DFT results

With GGA-PBEsol, we obtain for Si replacing Ge (Si_Ge) in MnP-type palladium monogermanide (1/16 substitution) a substitution energy of -0.2 eV. With GGA-PBEsol, we obtain for S replacing N (S_N) (site 4 of 8) in SnGeSi4N8 in Pm (4.17% S substitution) a mean distance from the doped site to its 3 nearest neighbours of 2.262 Å and a change in volume per atom of 1.831 %. With r2SCAN meta-GGA, we obtain for Ti2VMoSi8 in C222 a mean distance from V to its 10 nearest neighbours of 2.616 Å. With PET-OMat-S+D3(BJ) (machine-learned potential), we obtain for a neutral W vacancy (V_W) (next to 1 S and 5 Se) in WSSe in Cm (vs. pure elements, 24 atoms/cell) a defect formation energy of 4.7 eV. With GGA-PBE, we obtain for α-cobalt a lattice constant a of 2.494 Å, a lattice constant c of 4.028 Å, a density of 9.017 g/cm³, a mean distance to the nearest neighbour of 2.476 Å and a shortest distance between two atoms of 2.476 Å. Experimentally, it has a = 2.51 Å (hexagonal) and a density of 8.9 g/cm³ (hexagonal, 298 K). Calculations on a sheet of Janus SnSSe in P3m1 (1 layer) with r2SCAN+D3(BJ) yield a calculated band gap of 1.3 eV. Measurements on SnSSe (alloy, P-3m1) find a band gap of 1.59 eV (nanostructure, diffuse reflectance). Calculations on the (11-20) surface of SnPbSSe in P3m1 (8.1 Å film) with WC (remark: doubtful: the cells may differ in a second way, such as a distortion that only some of them made, so their differences needn't come from the stated change) yield an electron affinity of 3.8 eV. Calculations on a freestanding sheet of ordered InSe0.75S0.25 in C2/m (layer count 2) with r2SCAN meta-GGA yield a calculated band gap of 1.6 eV.